In experiments on ThGeO4 (I41/amd), the volume is 14.24 Å³/atom (diffraction). According to r²SCAN+rVV10, thorium orthogermanate (space group I4₁/a, tetragonal) has a V/N of 12.7 Å³/atom.

At the r2SCAN level, Be₂Mg₂La₃Si₄ (space group Pmmm, orthorhombic) shows a V/N of 20.9 Å³/atom.

At the r²SCAN+rVV10 level, ZnBe₂B₂O₆ (space group P1̄, triclinic) shows a V/N of 8.3 Å³/atom.

At the r²SCAN+rVV10 level, Th₂KTe₆ (space group Amm2, orthorhombic) shows a V/N of 35.6 Å³/atom.